According to PET-MAD-S 1.6 (machine-learned potential), the (1 1 0) surface of orthorhombic TaIrSi₂ (tantalum iridium silicide) [No. 31] (10.0 Å thick film) has a specific surface energy of 1.3 J m⁻².

According to PBE+D3(BJ), wurtzite aluminum nitride has an atomic volume of 10 Å^3/atom. In the lab, AlN (P63mc) shows a volume of 10.43 Å³/atom (diffraction).

At the MACE-MPA-0+D3(BJ) (machine-learned potential) level, an atomically thin sheet of monoclinic Ga₃In₃Se₅Te [No. 8] (layer count 1) shows an energy of cleavage of 0.3 J m⁻².

At the r²SCAN level, vanadium substituting for Ti (4-fold site) in monoclinic zirconium titanate [No. 8] (16.7% V substitution) shows a total spin magnetic moment of the cell of 1 μB and a maximum local spin moment of 0.953 μB.

At the r²SCAN level, the (0 1 0) surface of monoclinic PtPdTe₄ (platinum palladium telluride) [No. 14] (6.8 Å thick film) (remark: doubtful: this method may have relaxed the cell to another structure than the given one) shows a calculated minimum vertical band gap of 0.863 eV.

At the HSE06@PBE level, rhombohedral Tl₂GeCl₃I₃ [No. 160] shows a calculated energy band gap of 0.9 eV.

At the GGA-PBEsol level, zinc blende ZnSe [No. 216] shows a calculated energy band gap of 1.2 eV. When it is measured, the band gap is 2.6 eV (0 K).

At the GGA-PBEsol level, a neutral O vacancy (next to 2 Ta) in TaNbO5 [Pm] (28-atom cell) (remark: doubtful) shows a total spin magnetic moment of the cell of 0.477 μB and a maximum local spin moment of 0.037 μB.

According to GGA-PBE, cubic PTO has a maximum phonon frequency at Γ (simulation cell) of 765.5 cm^-1.

According to RPBE+D3, an atomically thin sheet of monoclinic Ge₂SiP₃ [No. 8] (layer count 1) (remark: doubtful: it includes the strain energy of another functional's geometry) has a formation energy per atom of 0.0 eV per atom.

At the vdW-DF level, In substituting for Ni in NiBr2 [R-3m] (25% In) shows a total spin magnetic moment of the cell of 5.016 μB and a maximum local spin moment of 1.256 μB.

According to LDA, the (110) surface of MnZn [Pm-3m] (10.4 Å film) has a work function φ of 4.7 eV.

According to rev-vdW-DF2, 3R-molybdenum disulphide [No. 160] has an atomic volume of 18 Å^3/atom. In the lab, it shows a volume of 17.61 Å³/atom (diffraction).

At the GGA-PBE level, tetragonal In-Ag compound In₃Ag [No. 139] shows a density ρ of 7.669 g cm⁻³, an average nearest-neighbor distance of 3.248 Å, a unit-cell edge length a of 4.593 Å, a c of 9.284 Å, a mean nearest-neighbour (NN) distance of indium for a coordination number of 12 of 3.260 Å and a mean nearest-neighbour (NN) distance of silver for a coordination number of 12 of 3.260 Å.

According to GGA-PBE, the (100) surface of Ga2PAs [C2/m] (13.1 Å film) has an average nearest-neighbor distance of 2.395 Å, a geometric slab thickness excluding atomic radii of 11.68 Å and a shortest interatomic distance d_min of 2.238 Å.

At the GGA-PBE level, a rhombohedral Ag-Al compound AgAl(112̄0) slab [No. 166] (8.9 Å thick film) (remark: doubtful) shows a density of states within about 0.2 eV of the Fermi energy of 0.396 states/eV per atom.

According to PW91, a tetragonal Co-Ru-Al compound CoRuAl₂(1 1 0) slab [No. 123] (4.1 Å thick film) (remark: doubtful: it includes the strain energy of another functional's geometry) has a specific surface energy of 2.4 J m⁻².

At the r2SCAN+D3(BJ) level, an atomically thin sheet of monoclinic W₂SSe₃ [No. 12] (2 layers thick) shows an energy of cleavage of 0.5 J m⁻².

According to GGA-PBE, a tetragonal Mn-Zn-Al compound Mn₂ZnAl(1 1 0) slab [No. 123] (7.7 Å thick film) has a density of states within about 0.2 eV of the Fermi energy of 0.837 states/eV per atom, a spin polarisation in the vicinity of the Fermi level of -27.87 % and a maximum local spin moment of 3.061 μB.

According to HSE06@PBE, a hexagonal gallium(III) phosphide(101̄0) slab (13.5 Å thick film) has a calculated energy band gap of 2.1 eV. In experiments on GaP (P63mc), the band gap is 2.19 eV (nanostructure, film, 10 K, photoluminescence excitation).

At the GGA-PBEsol level, monoclinic Ni₃IrSi₄ (nickel iridium silicide) [No. 6] shows a unit-cell edge length a of 5.179 Å, a cell length b of 3.360 Å and a c of 5.738 Å.

According to GGA-PBE, a CuPt-type GaInP₂(112̄0) slab (4.0 Å thick film) has a CBM depth below vacuum of 3.7 eV.

At the r²SCAN level, AgInTe2 [I-42d] shows a calculated energy band gap of 0.5 eV. As measured, AgInTe2 (I-42d) has a band gap of 0.96 eV (chalcopyrite).

According to PBE+D3(BJ), cubic rubidium selenide has an atomic volume of 43 Å^3/atom. In experiments on Rb2Se (Fm-3m), the volume is 42.97 Å³/atom (diffraction).